At the DFT (PBEsol) level, a (0001)-oriented film of titanium digermanide (about 11 Å thick, with V for the outermost Ti) shows a calculated E_gap of 0.00 eV.

According to DFT (PBEsol), the (11-20) surface plane of cesium tribromide [No. 166] (12.8 Å film) has a calculated E_gap of 1.92 eV.

At the DFT (r2SCAN) level, yttrium tetraboride [No. 127] shows a calculated E_gap of 0.00 eV. Experiment gives it a band gap of 0 eV (tetragonal, a metal, no gap).

According to mBEEF, AuZr8 [No. 139] has a calculated E_gap of 0.00 eV.

According to DFT (r2SCAN), Al2Co4GeSi3 [No. 8] has a calculated E_gap of 0.00 eV.

According to DFT (r2SCAN), F4HgNa2 [No. 12] has a calculated E_gap of 2.96 eV.

At the hybrid DFT (HSE06) level, AlCo2Zr [No. 221] shows a calculated E_gap of 0.00 eV.

At the N12-SX level, Cd2STe [No. 122] shows a calculated E_gap of 1.63 eV.

At the hybrid DFT (HSE06) level, the (11-20) surface plane of silver indium diselenide [No. 166] (5.9 Å film) shows a calculated E_gap of 0.00 eV. Experimentally, bulk AgInSe2 (chalcopyrite, I-42d) has a band gap of 1.22 eV (13 K, optical absorption).

According to DFT (r2SCAN), Ag2GaGeInO6 [No. 5] has a calculated E_gap of 1.16 eV.

According to hybrid DFT (HSE06), Ge4SSe3 [No. 11] has a calculated E_gap of 1.50 eV. Experiment gives GeS0.25Se0.75 (alloy, Pnma) a band gap of 1.27 eV (nanostructure, diffuse reflectance).

At the DFT-LDA level, the (11-20) surface of wurtzite MgS [P63mc] (14.1 Å film) shows a calculated E_gap of 3.18 eV.

According to BEEF-vdW, Se4SnTl2Zn [No. 121] has a calculated E_gap of 0.70 eV.

At the hybrid DFT (HSE06) level, the (110) surface of VMnAl2 [F-43m] (12.4 Å film) (remark: doubtful) shows a calculated E_gap of 0.00 eV.

According to hybrid DFT (HSE06), the (10-10) surface plane of Al3CuIr2Ru2 [No. 166] (3.6 Å film) has a calculated E_gap of 0.00 eV.

According to DFT-LDA, the (100) surface of Ru2O5 [C2/m] (7.7 Å film) has a calculated E_gap of 0.00 eV.

According to EV93, the (010) surface plane of Ag2BaS4V [No. 23] (7.0 Å film) (remark: doubtful: the gap is so narrow that the bands may be crossed or inverted) has a calculated E_gap of 0.11 eV.

According to hybrid DFT (HSE06), the (11-20) surface plane of Co2IrNi [No. 187] (3.9 Å film) has a calculated E_gap of 0.00 eV.

At the hybrid DFT (HSE06) level, the (100) surface plane of GeO4Sn [No. 47] (7.6 Å film) shows a calculated E_gap of 2.10 eV.

At the DFT (r2SCAN) level, Pt3NiAl5 [P3m1] shows a calculated E_gap of 0.00 eV.

At the DFT (r2SCAN) level, the (11-20) surface of TiAuAl [P-6m2] (8.7 Å film) shows a calculated E_gap of 0.00 eV.

At the DFT (r2SCAN) level, the (11-20) surface plane of Cu2PdY4Zn [No. 166] (9.8 Å film) shows a calculated E_gap of 0.00 eV.

At the DFT-LDA level, copper germanium selenide [No. 8] shows a calculated E_gap of 0.00 eV. Measurements on Cu2GeSe3 (Imm2) find a band gap of 0.78 eV.

According to DFT (PBEsol), Pd2ScY [No. 123] has a calculated E_gap of 0.00 eV.